Calculated properties

DFT (r2SCAN) predicts that Ga substituting for Sn (site 2 of 2) in MgSn4Se5 in C2/m (1 in 12) (remark: doubtful: a reported test of magnetic order or of stability may not show what is said of it) has a substitutional energy of 0.24 eV.

DFT (PBEsol) predicts that Nb2TaMo2W4 in C2/m, No. 12 has a V/N of 16.1 Å³ per atom.

DFT (r2SCAN) gives the neutral point defect Ga_As (next to 4 Al) in Ga3Al3PAs5 in Pmm2, No. 25 (24-atom supercell, elemental reference states) a ΔE_f of 3.29 eV.

DFT (PBEsol) predicts that the neutral point defect H_i in Nb5Pd2 in I4/mmm, No. 139 (35-atom supercell) has a N(E) within ~0.4 eV of E_F of 0.868 states/eV per atom.

MVS gives the CaTaN2(11-20) surface in R-3m, No. 166 (9.4 Å thick film) a work function φ of 2.17 eV.

DFT (PBEsol) predicts that the point defect Zn_Rh in face-centered cubic rhodium (1 out of 27) has a substitutional energy of -0.28 eV.

hybrid DFT (HSE06) gives the point defect S_O (site 6 of 8) in HfSnGe2O8 in Pm, No. 6 (1 out of 32) (remark: doubtful: it includes the strain energy of another functional's geometry) a substitutional energy of 4.08 eV.

DFT (LDA) predicts that In2GeSTe2 in Fmm2, No. 42 has a calculated E_gap of 0.00 eV.

hybrid DFT (HSE06) predicts that the YCoAl2(001) surface in Cmcm, No. 63 (3.5 Å thick film) (remark: doubtful: it includes the strain energy of another functional's geometry) has a γ_surf of 1.75 J m⁻².

r2SCAN+D4 gives potassium bromide in R3m, No. 160 a V/N of 35.8 Å³ per atom. In the lab, KBr (Fm-3m) shows a volume of 35.94 Å³/atom (diffraction).

hybrid DFT (HSE06) gives the LaCo2Ga5(100) surface in Immm, No. 71 (9.9 Å thick film) a calculated E_gap of 0.00 eV.

hybrid DFT (HSE06) gives Hg substituting for Al (next to 3 Al and 8 Cu) in η2-AlCu in C2/m (5% Hg) a N(E) within ~0.4 eV of E_F of 0.187 states/eV per atom.

AM05 gives Sc3RhNi2SiGe2 in Amm2, No. 38 (remark: doubtful: it includes the strain energy of another functional's geometry) a heat of formation of -0.94 eV per atom.

r2SCAN+D3(BJ) gives Mg substituting for Ag in AgNCO in P21/m (1 in 8) an a-axis lattice constant of 3.525 angstrom, a unit-cell parameter b of 6.108 angstrom, a c-axis lattice parameter of 5.705 angstrom, a doped-site bond distance d_avg, averaged over the 2 nearest neighbours of 2.134 angstrom and a change in average atomic volume of -3.251 %.

BEEF-vdW predicts that rock salt plutonium monobismuthide (remark: not the ground state) has a net magnetic moment μ of 2.54 μB/atom.

r2SCAN+D3(BJ)-ATM+SOC gives the SrPdSb(11-20) surface in P-6m2, No. 187 (4.5 Å thick film) a work function φ of 4.07 eV.

WC predicts that the (100) surface of Ca2GeP2 in Cmc21 (3.8 Å film) has an ionization potential of 2.35 eV.

WC predicts that the CaFeNiSi2(100) surface in I-4m2, No. 119 (9.7 Å thick film) (remark: doubtful) has a work function φ of 3.71 eV.

DFT (PBEsol) gives a neutral Ca vacancy in CaCo2SiGe in I4mm (25-atom cell) a N(E) within ~0.4 eV of E_F of 0.540 states/eV per atom.

OFR2 gives the neutral point defect Hf_i in TiHf2NbO8 in P1, No. 1 (36-atom supercell, elemental reference states) (remark: doubtful: it includes the strain energy of another functional's geometry) a ΔE_f of 1.66 eV.

hybrid DFT (HSE06) gives the neutral point defect V_Yb in YbNi2Si2 in I4/mmm, No. 139 (25-atom supercell, elemental reference states) (remark: doubtful: it includes the strain energy of another functional's geometry) a ΔE_f of 3.71 eV.

DFT (LDA) predicts that a 2D sheet of Zr2Pt3Se10 in C2/m, No. 12 (1-layer slab) has an electron affinity of 4.83 eV.

hybrid DFT (HSE06) gives Si substituting for B in In2Ga2BAs5 in I-4m2 (1 in 5) (remark: doubtful) a substitutional energy of -1.19 eV.

MS-PBEl gives Nb3V2Ru3 in Amm2 (remark: doubtful: it includes the strain energy of another functional's geometry) a heat of formation of -0.29 eV per atom.